Computed values

formula; space group; system; functional; remark; result; experiment
rhombohedral S2W; -; +4.5% biaxial strain in the (0001) plane, other dimensions held; r2SCAN+D3(BJ); -; "⟨dNN⟩ 2.441 Å; shortest W–neighbor distance in the first coordination shell 2.441 Å; longest W–X distance (X = first-shell neighbor) 2.441 Å"; -
hexagonal C4VW3; No. 187; -; r²SCAN; -; "ρ 13.31 g/cm^3; ⟨dNN⟩ 2.170 Å; lattice constant a 2.899 Å; c 11.15 Å; average nearest-neighbor distance at the 6-coordinate V site 2.147 Å"; -
tetragonal GeSSb2; No. 122; -; HSE; -; ΔEf 0.38 eV atom⁻¹; -
monoclinic S3SeTiZr; No. 8; -; B3PW91; -; calculated electronic band gap 1.30 eV; -
orthorhombic HfS4Sr2; No. 55; -; MGGAC; -; me* 0.65 m₀; -
Co2ZrSi2; Fmmm; -; PET-OMat-S (machine-learned potential); -; cell volume per atom 13.6 Å3/atom; -
ferroelectric LiNbO3; No. 161; -; TPSSh; -; calculated electronic band gap 4.60 eV; band gap = 3.9 eV
monoclinic AgAuO4Sr2; No. 12; -; HSE; doubtful: it includes the strain energy of another functional's geometry; E_mix (ref. SrAuO2 and SrAgO2, both C2/m) 43.88 meV/atom; -
L12 AgPt3; -; +1% uniaxial strain along [110]; GGA-PBEsol; -; cell volume per atom 15.3 Å3/atom; unstrained AgPt3 (Pm-3m): volume = 14.83 Å³/atom (diffraction)
tetragonal HfO4Si; No. 141; -; r²SCAN; -; "lattice constant a 6.556 Å; c 5.966 Å; ρ 7.009 g/cm^3; ⟨dNN⟩ 1.704 Å; shortest O–neighbor distance in the first coordination shell 1.624 Å; longest O–X distance (X = first-shell neighbor) 1.624 Å"; a = 6.572, c = 5.963 Å (zircon-type tetragonal, earlier structure determination), density = 6.976 g/cm³ (hafnon, X-ray)
tetragonal Ir2RuW; No. 139; -; GGA-PBEsol; -; cell volume per atom 14.2 Å3/atom; -
trigonal CsO8S2Sc; No. 164; on the lattice of RbScS2O8; r²SCAN; -; static εr 6.4; -
TiTa3Nb2C3; P3m1; -; PET-OMat-S (machine-learned potential); -; bulk modulus 208 GPa; -
hexagonal Se2TlY; No. 194; -; GGA-PBEsol; -; bulk modulus 45 GPa; -
tetragonal Ge2TiV2W; No. 99; -; PET-MAD-S 1.6 (machine-learned potential); -; lowest zone-center optical phonon frequency (negative if imaginary) 99.33 cm-1; -
V3Al; P4/mmm; -; r2SCAN-L; -; calculated electronic band gap 0.00 eV; V3Al (A15, Pm-3n): band gap = 0 eV (a metal, no gap)
B11 TiAg; P4/nmm; -; PET-MAD-S 1.6 (machine-learned potential); -; cell volume per atom 17.2 Å3/atom; TiAg (P4/mmm): volume = 17.17 Å³/atom (diffraction)
Zr2AgCu; P4/mmm; -; HSE; without LO-TO splitting; highest-frequency Γ mode without LO–TO splitting 175 cm-1; -
Cu2FeI4; I-42m; -; PBEsol+SOC; -; net magnetic moment μ 0.00 μ_B/atom; -
trigonal AsIn3Sb2; No. 156; on the lattice of In3PSb2; r²SCAN; -; lowest zone-center optical phonon frequency (negative if imaginary) 30.39 cm-1; -
YAu2Si2; I4/mmm; +2.25% shear strain between [110] and [001]; r²SCAN; -; lowest zone-center optical phonon frequency (negative if imaginary) 44.76 cm-1; -
orthorhombic Cd2MgS3; No. 71; -; DFT-LDA; doubtful: it includes the strain energy of another functional's geometry; ΔEf -0.91 eV atom⁻¹; -
tetragonal Ag2MgS4Sn; No. 111; -; r²SCAN; -; ΔEf -0.66 eV atom⁻¹; -
NbNi2; Fd-3m; -; r²SCAN; -; ΔEf -0.17 eV atom⁻¹; -